| compound | space group | functional | atomic volume [A^3/atom] | measured |
|---|---|---|---|---|
| Si3GeSn2 | Imm2, #44 | PET-OMAD-S (machine-learned potential) | 25 | - |
| Bi2Sb2Se3TeS2 | Pm | PBE+D3(BJ) | 27 | - |
| MoReS3Se | Pmn21, #31 | PBE+D3(BJ) | 18 | - |
| WSTe | R3m, #160 | PET-OMat-S+D3(BJ) (machine-learned potential) | 21 | - |
| thorium oxyselenide | P4/nmm, #129 | GGA-PBEsol | 19 | volume 18.88 Å³/atom (100 K, diffraction) |
| pyrite-type NiAs2 | Pa-3 | GGA-PBEsol | 15 | volume 16.01 Å³/atom (diffraction) |
| Mo4S3Se5 | Pm, #6 | DFT-LDA | 19 | - |
| In3GaSb4 | P-43m, #215 | GGA-PBE | 35 | - |
| Na2Ag2TeSe | P4mm, #99 | GGA-PBE | 24 | - |
| B3 aluminum phosphide | - | PW91 | 21 | - |
| CoNiAl2 | P4/mmm, #123 | EAM (force field) | 12 | - |
| BaSrTiZrO6 | Pmmm | MACE-MPA-0 (machine-learned potential) | 14 | - |